First-principles data

Task: estimate the HSE result for In2Au4Pd in Cmmm, No. 65.
Answer: calculated energy band gap 0.00 eV

Task: estimate the HSE result for EuFe2As2 in I4/mmm.
Answer: calculated energy band gap 0.00 eV
In the lab, it shows a band gap of 0 eV (tetragonal ThCr2Si2-type, metallic, no gap).

Q: What does HSE give for MnSrPoO6 in P312, No. 149?
A: The calculated energy band gap is 3.10 eV.

Task: estimate the r²SCAN result for Ba3Au3Zn8 in Immm.
Answer: calculated energy band gap 0.00 eV

Q: What does HSE give for RuFeMg2Ge2 in Ibam, No. 72?
A: The calculated energy band gap is 0.00 eV.

Q: What does HSE give for SnAgLaTe3 in P21/m, No. 11?
A: The calculated energy band gap is 1.15 eV.

Q: What does HSE give for C5H8N2O4S in P21/c, No. 14?
A: The calculated energy band gap is 4.76 eV.

Q: What does HSE give for Pb3Rb2Br8 in C2/m, No. 12?
A: The calculated energy band gap is 3.87 eV.

Task: estimate the HSE result for C12H17Cl3N2Pd in P-1, No. 2.
Answer: calculated energy band gap 3.95 eV

Task: estimate the HSE result for WScN3 in P21/m, No. 11.
Answer: calculated energy band gap 2.60 eV

Q: What does r²SCAN give for Rh5Hf2Sb in Pbam, No. 55?
A: The calculated energy band gap is 0.00 eV.

Task: estimate the HSE result for Fe2HgS2 in I4/mmm, No. 139.
Answer: calculated energy band gap 1.29 eV